We ran r²SCAN+U on CuCoB2O5 (P-1) and found that its formation enthalpy is -1.92 eV atom⁻¹.
When orthorhombic Al₂Fe₁₀Sm (Immm) is calculated with r2SCAN meta-GGA, the formation enthalpy is -0.08 eV atom⁻¹.
We ran r²SCAN+rVV10 on ScMg3TiSb4 (P3m1) and found that its formation enthalpy is -0.59 eV atom⁻¹.
When monoclinic ordered Mg₀.₅Cd₀.₅GeAsP (C2) is calculated with r²SCAN+rVV10, the formation enthalpy is -0.25 eV atom⁻¹.
We ran HSE06 hybrid DFT on orthorhombic InCuO₃ (Pnma) and found that its formation enthalpy is -0.90 eV atom⁻¹.
We ran r2SCAN meta-GGA on triclinic Ru₂SrTe₅ (P1̄) and found that its formation enthalpy is -0.63 eV atom⁻¹.
When tetragonal Fe₄C (I4/mmm) is calculated with r2SCAN meta-GGA, the formation enthalpy is 0.15 eV atom⁻¹.
We ran r2SCAN meta-GGA on orthorhombic GaZnN₂ (Pna2₁) and found that its formation enthalpy is -0.03 eV atom⁻¹.
We ran r2SCAN meta-GGA on Fe4Rh3Ir9 (P-42m) and found that its formation enthalpy is -0.11 eV atom⁻¹.
When PbTa2S7 (C2/m) is calculated with r²SCAN+rVV10, the formation enthalpy is -0.80 eV atom⁻¹.
We ran r²SCAN+U on monoclinic V₂PdMgO₆ (C2/m) and found that its formation enthalpy is -2.21 eV atom⁻¹.
We ran r2SCAN meta-GGA on hexagonal GaNi₃Mn₂ (P6₃/mmc) and found that its formation enthalpy is -0.29 eV atom⁻¹.
When orthorhombic V₂HfMg₂O₆ (Pnma) is calculated with r²SCAN+U, the formation enthalpy is -2.87 eV atom⁻¹.
When cubic FeMn₂Ti₃N (Fd3̄m) is calculated with DFT (PBEsol), the formation enthalpy is -0.75 eV atom⁻¹.
When Pt3Zn5Sn2 (P-3m1) is calculated with r2SCAN meta-GGA, the formation enthalpy is -0.46 eV atom⁻¹.
We ran r²SCAN+rVV10 on trigonal Cd₆Tl₃CsTe₈ (P3̄m1) and found that its formation enthalpy is -0.51 eV atom⁻¹.
When tetragonal TiPtF₇ (I4/mmm) is calculated with r²SCAN+rVV10, the formation enthalpy is -2.40 eV atom⁻¹.
We ran r²SCAN+rVV10 on OsSb2O7 (P-1) and found that its formation enthalpy is -1.30 eV atom⁻¹.
When trigonal Bi₂Sb (P3̄m1) is calculated with r²SCAN+rVV10, the formation enthalpy is 0.00 eV atom⁻¹.
We ran r²SCAN+U on tetragonal Ni₃ZnO₄ (I4/mmm) and found that its formation enthalpy is -1.32 eV atom⁻¹.
We ran r2SCAN meta-GGA on orthorhombic AlNiNa₂O₄ (Imma) and found that its formation enthalpy is -2.04 eV atom⁻¹.
We ran r²SCAN+rVV10 on La2HfO4 (C2/m) and found that its formation enthalpy is -3.47 eV atom⁻¹.
When cubic cobalt monoxide (Fm3̄m) is calculated with r²SCAN+U, the formation enthalpy is -1.23 eV atom⁻¹. As measured, it has a formation enthalpy of -237.9 kJ/mol.
When triclinic Li₁₀MnFe₆AsO₃₂P₇ (P1) is calculated with r²SCAN+U, the formation enthalpy is -2.33 eV atom⁻¹.